Simulation summary

With r2SCAN meta-GGA, we obtain for Nd$_{12}$ScMg$_{45}$ (R3m, rhombohedral) (remark: 4f moments left out) a net spin moment of 0.0 μ_B/atom.
Calculations on ZrNbRh$_{6}$ (P6$_{3}$/mmc, hexagonal) with r2SCAN meta-GGA yield a volume of 15 Å3/atom.
Calculations on YScSiS (Cmcm, orthorhombic) with DFT (PBEsol) yield a net spin moment of 0.0 μ_B/atom.
Calculations on Mg$_{9}$Sb$_{2}$PN$_{3}$ (P4/mmm, tetragonal) with r2SCAN meta-GGA yield a ρ of 3.77 g cm⁻³, an energy relative to competing phases of 12 meV atom⁻¹ and an atomisation energy per atom of 3.34 eV per atom.
Calculations on LiCaAlN$_{2}$(203) (P$\bar{1}$, triclinic) with r2SCAN meta-GGA yield an E$_{surf}$ of 1.3 J m-2.
Calculations on Cl on S's site in Na2PbS2 (P-3) with the study of a defect (r2SCAN, against HSE06's band edges) yield a ΔE$_{f}$ of the defect at midgap under optimal growth conditions for its formation of 0.16 eV.
With r2SCAN+rVV10, we obtain for InNbO$_{3}$ (P4mm, tetragonal) a bulk modulus B$_{0}$ of 55 GPa.
Calculations on CrV$_{2}$O$_{4}$ (I4$_{1}$/amd, tetragonal) with r2SCAN meta-GGA yield a formation energy per atom of -2.4 eV per atom.
With r2SCAN meta-GGA, we obtain for TiCoGa$_{4}$Si (P4/mmm, tetragonal) a net spin moment of 0.0 μ_B/atom.
With HSE06 hybrid DFT, we obtain for CeGeAsO$_{6}$ (P312, trigonal) a calculated minimum vertical gap between the valence and conduction bands of 3.78 eV, a calculated band gap with SOC of 3.76 eV, a ρ of 5.88 g cm⁻³ and an energy relative to competing phases of 33 meV atom⁻¹.
With r2SCAN meta-GGA, we obtain for Ag6HgAl6O13 (P-1) a net spin moment of 0.0 μ_B/atom.
With r2SCAN+U, we obtain for TiVO$_{3}$(11$\bar{2}$0) (R3c, rhombohedral) an E$_{surf}$ of 1.6 J m-2.
With r2SCAN meta-GGA, we obtain for α2-Ti$_{3}$Al a volume of 17 Å3/atom. When it is measured, the volume is 16.72 Å³/atom (300 K, diffraction).
Calculations on Sc$_{5}$SbSe$_{4}$ (Immm, orthorhombic) with r2SCAN meta-GGA yield an equilibrium crystal shape (ECS) elongation of 1.12, a degree of flatness of the equilibrium particle shape of 1, a relative area of the most exposed facet family in the Wulff construction of 69 %, a weighted surface energy of the Wulff shape of 0.47 J m-2, a formation energy of a 5 nm nanoparticle of -1.561 eV per atom and a sphericity of the Wulff shape of 0.80.
With r2SCAN meta-GGA, we obtain for Pd$_{3}$Cu$_{21}$Ag$_{2}$Au$_{10}$ (C2/m, monoclinic) a formation energy per atom of 0.0 eV per atom.
Calculations on YFe11Ga (P4/nmm) with r2SCAN meta-GGA yield a formation energy per atom of -0.1 eV per atom.
With r2SCAN+rVV10, we obtain for SiPSe (P2$_{1}$/c, monoclinic) a volume of 23 Å3/atom.
With r2SCAN+rVV10, we obtain for CsC$_{4}$ (R$\bar{3}$m, rhombohedral) a ρ of 2.65 g cm⁻³, an energy relative to competing phases of 18 meV atom⁻¹, an atomisation energy per atom of 6.39 eV per atom and an electronic DOS g(E$_{F}$) of 0.33 per eV per atom.
With r2SCAN meta-GGA, we obtain for Sc2TeSe (R3m) a bulk modulus B$_{0}$ of 78 GPa.
With HSE06 hybrid DFT, we obtain for B$_{2}$AsP (P$\bar{4}$m2, tetragonal) a calculated bandgap energy of 1.8 eV.
With r2SCAN meta-GGA, we obtain for the (311) surface of Ti6Al2O (Fm-3m) an E$_{surf}$ of 2.3 J m-2.
With r2SCAN meta-GGA, we obtain for La$_{3}$RhC$_{4}$ (C2/m, monoclinic) a net spin moment of 0.0 μ_B/atom.
Calculations on C54 TiGe$_{2}$ (elements: metals) with r2SCAN meta-GGA yield a lowest E$_{f}$ (antisite pair) of 3.47 eV.
Calculations on Ge$_{2}$Se$_{3}$S (I2$_{1}$2$_{1}$2$_{1}$, orthorhombic) with HSE06 hybrid DFT yield a calculated bandgap energy of 1.9 eV.